{"formula": "monoclinic Cd₃SeTe₄Zn₂", "sg": "Cm", "xc": "Stillinger-Weber (force field)", "volume per atom [Å3/atom]": 30.4}
{"formula": "TiTaAl2C4", "sg": "C2/m", "xc": "DFT (PBEsol)", "volume per atom [Å3/atom]": 10.1}
{"formula": "monoclinic gallium aluminum phosphide (GaAlP₂)", "sg": "P2/m", "xc": "DFT (PBEsol)", "volume per atom [Å3/atom]": 20.6}
{"formula": "cubic aluminum silicide (Al₁₂Si)", "sg": "Im3̄", "xc": "DFT (r2SCAN)", "volume per atom [Å3/atom]": 16.5}
{"formula": "Cs2TaBr4I2", "sg": "I4/mmm", "xc": "DFT-LDA", "volume per atom [Å3/atom]": 33.5}
{"formula": "cubic AsRh₄Sb₃Zr₄", "sg": "P4̄3m", "xc": "hybrid DFT (HSE06)", "volume per atom [Å3/atom]": 20.0}
{"formula": "orthorhombic As₃PSc₂Ti₆", "sg": "Amm2", "xc": "DFT (r2SCAN)", "volume per atom [Å3/atom]": 16.6}
{"formula": "tetragonal Hg₅SeTe₄", "sg": "I4̄", "xc": "DFT (PBEsol)", "volume per atom [Å3/atom]": 33.3}
{"formula": "Ta2SnO6", "sg": "C2/m", "xc": "SevenNet-l3i5 (machine-learned potential)", "volume per atom [Å3/atom]": 14.8, "lab value": "Ta2SnO6 (Cc): volume = 12.85 Å³/atom (diffraction)"}
{"formula": "orthorhombic scandium copper tin sulfide (ScCuSnS₃)", "sg": "Cmc2₁", "xc": "hybrid DFT (HSE06)", "volume per atom [Å3/atom]": 20.5}
{"formula": "monoclinic YSc₃Pt₄Ag₄ intermetallic", "sg": "Cm", "xc": "DFT (r2SCAN)", "volume per atom [Å3/atom]": 18.6}
{"formula": "TiW3O8", "sg": "P2", "xc": "DFT (r2SCAN)", "volume per atom [Å3/atom]": 10.9}
{"formula": "monoclinic Ag₂Au₄HgInMg₄", "sg": "P2/m", "xc": "GAM", "volume per atom [Å3/atom]": 19.7}
{"formula": "monoclinic Pt₅Cu intermetallic", "sg": "Pm", "xc": "EAM (force field)", "volume per atom [Å3/atom]": 14.5}
{"formula": "CsHg", "sg": "P-1", "xc": "DFT (PBEsol)", "volume per atom [Å3/atom]": 45.8}
{"formula": "tetragonal Br₄Cl₂PdRb₂", "sg": "I4/mmm", "xc": "PET-OMAD-S (machine-learned potential)", "volume per atom [Å3/atom]": 29.4}